First-principles data

[r2SCAN] Cu₂Pd₅La₅ (C2/m): bulk modulus = 75 GPa
[r2SCAN+rVV10] Ta2N (P-31m): volume = 13 Å³ per atom
[PBEsol] CaAuP (P63/mmc): volume = 20 Å³ per atom; vs experiment: volume = 20.47 Å³/atom (diffraction)
[HSE06, with a core hole and no reference] AlNb3O9 (Pmc21): mean O 1s binding energy with a core hole in HSE06 = 526.56 eV
[r2SCAN+U] Cr₃Mn₂O₁₂ (P2₁/c): largest atomic moment = 3.23 μB, magnetisation = 0.00 T, lead of parallel spins over the best other order = -4 meV per magnetic atom
[isotropic Eliashberg theory in r2SCAN] ScHf5 (P-62m): superconducting temperature by isotropic Eliashberg theory in r2SCAN = 0.0 K
[Boltzmann equation in r2SCAN] Sc2SiSe (Cmcm): mean width of the phonons, as a share of their frequency, in r2SCAN at 300 K = 0.6 %
[Slack's formula on r2SCAN+rVV10's elastic constants] ZnMgTeSe (R3m): lattice thermal conductivity at 300 K by Slack's formula = 2.88 W/(m K)
[Meep, on r2SCAN] Y12Cu5In (Immm): contrast of the mask's dense lines = 95.0 %, mask's difference in best focus between two pitches = 12.3 nm
[rev-vdW-DF2] Cu₄CaAs₂ (R3̄m): formation energy = -0.4 eV per atom
[r2SCAN] Ir₅Fe (C2/m): largest atomic moment = 3.17 μB, magnetisation = 0.00 T, size of the spin polarisation at Fermi level = 0.00 %, lead of parallel spins over the best other order = -61 meV per magnetic atom
[r2SCAN] Pt3ZnB (R-3m), (10-17) surface: work function = 5.1 eV
[r2SCAN] NiPbF₆ (R3̄): magnetic moment = 0.0 μB per atom
[HSE06, on the structure from r2SCAN, of the electrons alone, at long wavelengths] V₃Ca₅O₁₃ (P6₃/m): birefringence = 0.027, refractive index = 1.798
[linear response in r2SCAN] Pd4AuB (C2/c): electron-phonon coupling λ in r2SCAN = 0.17
[the bands' velocities (r2SCAN, with PBEsol's spin-orbit correction)] NbCuTe₂ (P2₁/m): plasma energy in r2SCAN, with any correction for spin-orbit coupling = 1.88 eV
[r2SCAN] ErZnAsO (P4/nmm) (remark: 4f moments left out): magnetic moment = 0.0 μB per atom
[r2SCAN, from the optical spectrum] ZnAg₂Pd₂ (I4/mmm): plasma energy of the free electrons = 6.96 eV
[r2SCAN+U] NiLiBO₃ (C2/c): density = 3.69 g/cm³, energy above competing phases = 57 meV/atom
[HSEsol] InAsO₃ (Pnma): volume = 12 Å³ per atom
[r2SCAN] AlTa₃ (Cmcm), element: Al: mean screening shift of Al 2p3/2 = 0.37 eV
[r2SCAN] scheelite ThGeO₄: static dielectric constant = 19
[r2SCAN] Pd₃Hf₂P₃ (Pnma): shear modulus = 38 GPa, Young's modulus = 106 GPa
[r2SCAN+rVV10] NaIn2As2 (C2/m): density = 5.26 g/cm³, energy above competing phases = 95 meV/atom, cohesive energy = 2.84 eV/atom, states at Fermi level = 0.17 per eV per atom
[Boltzmann equation in the hybrid HSE06] V₈O (P4₂/mnm) (remark: without scattering by electrons; metallic, and in good metals electrons carry most of the heat; the lattice part leaves out scattering by electrons, so may be too high): ratio of the best direction's lattice thermal conductivity to the worst's at 300 K by the Boltzmann equation in HSE06 = 2.13, lattice thermal conductivity in its worst direction at 300 K by the Boltzmann equation in HSE06 = 19.54 W/(m K), mean lattice thermal conductivity in HSE06 at 300 K = 26.9 W/(m K)
[r2SCAN+rVV10] Gd₂SeI₂ (R3̄m) (remark: without scattering by electrons or spins; metallic, and in good metals electrons carry most of the heat; the lattice part leaves out scattering by electrons, so may be too high): lattice thermal conductivity along a at 300 K by the Boltzmann equation in r2SCAN = 5.02 W/(m K), lattice thermal conductivity along b at 300 K by the Boltzmann equation in r2SCAN = 5.02 W/(m K), lattice thermal conductivity along c at 300 K by the Boltzmann equation in r2SCAN = 1.03 W/(m K), mean lattice thermal conductivity with one isotope of each element at 300 K by the Boltzmann equation in r2SCAN = 3.71 W/(m K), lattice thermal conductivity in its best direction at 300 K by the Boltzmann equation in r2SCAN = 5.02 W/(m K)
[the Boltzmann equation for a metal (r2SCAN, scaled by Ziman's formula, with PBEsol's spin-orbit correction)] TiVSnC (P-3m1): phonon-limited resistivity at 77 K by Ziman's formula in r2SCAN, with any correction for spin-orbit coupling = 2.23 μΩ cm
[r2SCAN] ZnAg₂SiS₄ (Pc), (011) surface: surface energy = 0.3 J/m²
[r2SCAN] Al₄Ca (I4/mmm), (101) surface: surface energy = 0.8 J/m²
[r2SCAN+rVV10] La₂Te₅ (Cmcm): density = 6.75 g/cm³, energy above competing phases = 1 meV/atom, cohesive energy = 4.39 eV/atom, states at Fermi level = 0.18 per eV per atom
[r2SCAN] In₅Y₃O₁₂ (Ia3̄d): formation energy = -2.5 eV per atom
[r2SCAN+rVV10] Sn₂CdBeSb₄ (I4̄2m): formation energy = 0.0 eV per atom